At the SOGGA level, CdMgZn3S2Te3 (No. 8) shows a conduction-band effective mass of 0.13 m₀.
According to DFT-PBEsol, MgZn2Se3 (P63mc) has a lowest zone-centre optic mode frequency (negative when imaginary) of 25.13 cm-1, a relative permittivity εr (electronic contribution, averaged over directions) of 6.395, a lattice thermal conductivity at 300 K, averaged over x, y and z of 10.41 W/m-K, a κph(300 K) perpendicular to the c axis of 11.63 W/m-K, an average κL at 300 K (isotopically pure) of 10.87 W/m-K and a long-wavelength index of refraction (isotropic average) of 2.529. Experiment gives MgZn2Se3 (alloy, P63mc) a thermal conductivity of 2.287 W/(m K) (295 K, photopyroelectric calorimetry).
According to EAM (force field), ZrPd3 (No. 139) has a second-order elastic constant C44 of 50.77 GPa, a Poisson's ratio (Voigt–Reuss–Hill average) of 0.428, an isotropic aggregate VP of 4.397 km s⁻¹, a transverse acoustic velocity vT in polycrystalline form of 1.556 km s⁻¹ and a Debye temperature from elastic wave velocities of 204.2 K.
At the DFT-r2SCAN level, barium triselenide (No. 113) (lattice parameters set to BaTe3 values) (remark: doubtful) shows a relative permittivity εr (electronic contribution, averaged over directions) of 5.537 and a long-wavelength index of refraction (isotropic average) of 2.353.
At the DFT-PBEsol level, Cs3NaMoWO8 (No. 156) shows a harmonic average of the effective mass of holes over crystal directions of 3.709 m₀, a polycrystalline shear modulus in the Voigt-Reuss-Hill approximation of 11.88 GPa, a Hill-averaged Young's modulus of 30.87 GPa, a max. Γ phonon freq. (computed cell) of 925.0 cm-1, a ΔE_mix vs. P-3m1 Cs3NaMo2O8 and P-3m1 Cs3NaW2O8 of 0.035 meV/atom and a Poisson's ratio (Voigt–Reuss–Hill average) of 0.300.
According to DFT-PBEsol, BeZn2SeTeS (No. 8) has a volume per atom of 21.1 Å^3/atom.
According to DFT-r2SCAN, Cs2KMoBrF5 (No. 107) has a net magnetization of 0.30 μB/atom.
According to MACE-MPA-0 (machine-learned potential), Ta3Nb2Mo (No. 65) has a polycrystalline shear modulus in the Voigt-Reuss-Hill approximation of 36.38 GPa, a Hill-averaged Young's modulus of 102.9 GPa, a max. Γ phonon freq. (computed cell) of 207.7 cm-1, a ΔE_mix vs. Cmmm Nb5Mo and Cmmm Ta5Mo of -15.76 meV/atom, a Poisson's ratio (Voigt–Reuss–Hill average) of 0.414 and an isotropic aggregate VP of 4.389 km s⁻¹.
According to DFT-r2SCAN, Li2AlGaI8 (C2) (-1.5% uniaxial strain along [001]) has an elastic strain energy of 0.171 meV/atom and an axial stress under uniaxial loading (tensile positive) of -0.088 GPa.
At the MACE-MPA-0 (machine-learned potential) level, NaCrTiS4 (Cm) (remark: without LO-TO splitting) shows a highest phonon wavenumber at q = 0 (without LO–TO splitting) of 339 cm-1.
At the rVV10 level, W3S5Se (No. 156) (remark: without LO-TO splitting) shows a highest phonon wavenumber at q = 0 (without LO–TO splitting) of 414 cm-1.
At the DFT-r2SCAN level, Au6LiAg (No. 65) (-1.5% uniaxial strain parallel to [010]) shows a longest center-to-vertex distance in the Ag coordination polyhedron of 2.896 Å and an average transverse strain of 0.686 %.
At the DFT-HSE06 level, ZnGePAs (No. 160) (at p = 1 GPa) shows an average DOS within approximately ±0.2 eV of the Fermi level of 0.012 states/eV per atom.
According to DFT (LDA), TiIrGeSi (No. 65) (lattice parameters set to RuIrGeSi values) has an average DOS within approximately ±0.2 eV of the Fermi level of 0.709 states/eV per atom.
According to DFT-r2SCAN, LaCu4Pd (No. 216) (lattice parameters set to LaPt4Pd values) has a mean nearest-neighbour distance of 2.796 Å and a mean bond length between the Cu site and its 6 nearest neighbours of 2.684 Å.
According to DFT-HSE06, BaBi2Al2O7 (No. 155) (biaxially strained by -0.75% in the (0001) plane) has a lowest zone-centre optic mode frequency (negative when imaginary) of 36.66 cm-1.
According to PET-MAD-S 1.6 (machine-learned potential), Cu3VS2Te2 (No. 35) has a volume per atom of 22.5 Å^3/atom.
According to r2SCAN+D3(BJ), Ti2PtS4Se2 (No. 156) has a lowest zone-centre optic mode frequency (negative when imaginary) of 25.54 cm-1.
According to DFT-r2SCAN, TaVO5 (No. 2) has a formation enthalpy of -2.74 eV atom⁻¹.
According to PET-OMat-S+D3(BJ) (machine-learned potential), Ga2Al3As5 (No. 160) has a bulk modulus B0 of 70 GPa.
At the DFT-r2SCAN level, Ti2NiSi (No. 123) shows a volumetric mass density of 5.562 g/cc, a mean nearest-neighbour distance of 2.656 Å, a cell length a of 3.756 Å, a length of lattice vector c of 3.862 Å and a mean bond length between the Ti site and its 12 nearest neighbours of 2.681 Å.
At the DFT-r2SCAN level, cadmium metaborate (No. 66) (-1.6% uniaxial strain parallel to [100]) shows an elastic strain energy of 3.549 meV/atom and an axial stress under uniaxial loading (tensile positive) of -7.563 GPa.
At the DFT-HSE06 level, B2AsSb (No. 160) (-3% uniaxial strain parallel to [1-100]) shows a calculated direct gap Eg,dir of 2.140 eV.
According to DFT-r2SCAN, Al7PAs4Sb2 (No. 160) has a volume per atom of 24.3 Å^3/atom.